compound  symmetry  system  functional  remark  calculated minimum vertical band gap [eV]  lab value
ordered Ga0.2Al0.8P(100)  I-4m2  d_slab = 7.8 Å  HSE06  -  2.523  -
GeSi2  Imm2  (010) surface, 11.7 Å film, hydrogen-capped  HSE06@PBE  -  1.555  -
alpha-cristobalite O2Si(001)  P4_32_12  d_slab = 5.3 Å  PBEsol  -  3.401  bulk O2Si (P42/mnm): optical gap 8.75 eV (single crystal, 290 K, optical absorption threshold)
CdMgSSe(11-20)  R3m  d_slab = 4.2 Å  HSE06  -  3.605  -
ordered PbS0.5Se0.5(11-20)  P3m1  d_slab = 10.4 Å  HSE06  -  0.940  bulk PbS0.5Se0.5 (alloy, Fm-3m): band gap 0.33 eV (300 K)
ordered Si0.5Ge0.5(11-20)  R-3m  hydrogen-terminated film, 7.9 Å thick  PBEsol  -  1.110  -
In3PAsSb  Imm2  (010) surface, 4.4 Å film  r2SCAN  -  1.261  -
ordered Sn0.25Si0.75(11-20)  R3m  hydrogen-terminated film, 6.1 Å thick  PBE  -  1.460  -
Ge2SeTe  P21/m  -  HSE06@PBE  -  0.544  -
Ca2ClN(11-20)  P-3m1  d_slab = 3.6 Å  HSE06@PBE  -  1.762  -
AsGaIn2P2  Imm2  -  PBE  -  0.329  -
S2Zr  P-3m1  ultrathin sheet, 2 monolayers  HSE06@PBE  -  2.828  -
TiO2-II  Pbcn  (001) surface, 4.9 Å film  HSE06  -  3.989  bulk TiO2 (anatase, I41/amd): smallest direct gap 3.5 eV
CdHgSSe(11-20)  P3m1  d_slab = 8.6 Å  PBE  -  1.206  -
ordered AlP0.5Sb0.5  P3m1  -  LAK  -  0.941  -
KS2Y(11-20)  R-3m  d_slab = 10.1 Å  HSE06@PBE  -  3.218  -
BInP2  -  (11-20) thin film, approximately 7 Å thick, indexed in the ordered unit cell, with Sb on the outermost P sites  HSE06  -  1.300  -
ordered TaAs0.5P0.5(11-20)  P-6m2  d_slab = 6.6 Å  r2SCAN  doubtful: the gap is so narrow that the bands may be crossed or inverted  0.181  -
SrPbF4  R-3m  (11-20) surface, 4.1 Å film  HSE06@PBE  -  6.571  -
rock-salt AlN  -  -  LDA  -  5.806  AlN (F-43m): smallest direct gap 5.93 eV (film, spectroscopic ellipsometry)
AlAs4In2Sc(11-20)  P3m1  d_slab = 10.6 Å  LDA  -  1.125  -
carobbiite (FK)  -  (001) face, d_slab = 8.1 Å  TPSS  -  5.329  bulk FK (rock salt, Fm-3m): band gap 10.8 eV (mostly low-temperature values)
ordered Ge0.5Si0.5O2(010)  P2_1/c  d_slab = 6.5 Å  HSE06@PBE  -  4.851  -
rock-salt OZn  -  -  WC  -  2.219  OZn (hexagonal, P63mc): band gap 3.3 eV